Calculations on a CsF2(001) slab [I4/mmm] (thickness t = 10.7 Å) with vdW-DF3-opt1 yield a computed band gap of 0.00 eV.
Calculations on the (001) surface of Ni2HfSi [Pmma] (12.1 Å film) with vdW-DF-cx yield a work function of 3.56 eV.
Calculations on LaRhNiAl2 [P4/nmm] with PBEsol yield an elastic constant C33 of 157.4 GPa, an elastic constant C44 of 31.84 GPa, a Poisson's ratio (Hill average) of 0.356, a longitudinal speed of sound in a polycrystal of 4.877 km/s, a transverse speed of sound in a polycrystal of 2.305 km/s and an elastic Debye temperature of 296.1 K.
Calculations on a nanosheet of TiNiSnS3 [P21/m] (2 ML) with LDA yield a work function of 4.22 eV.
With HSE06, we obtain for cadmium substituting for aluminum (Cd_Al) (site 4 of 4) in Al7N2As5 [Cm] (on 1 of 14 sublattice sites) (remark: doubtful) a net spin moment of the cell of 0.000 μB and a largest spin moment on one atom of 0.000 μB.
With r2SCAN, we obtain for a scheelite-type CsTcO4(001) slab [I41/a] (thickness t = 10.4 Å) a surface energy of 0.14 J/m².
With PBEsol, we obtain for In2MnTeO8 [Cmmm] a computed widest gap near the Fermi level of 0.245 eV and a computed gap between filled and empty levels of 0.245 eV.
Calculations on CaSi2O5 [P-1] with PBEsol yield a formation energy of -2.97 eV per atom. Experiment gives CaSi2O5 (P-1) a formation enthalpy of -2483 kJ/mol (by high-temperature oxide melt calorimetry).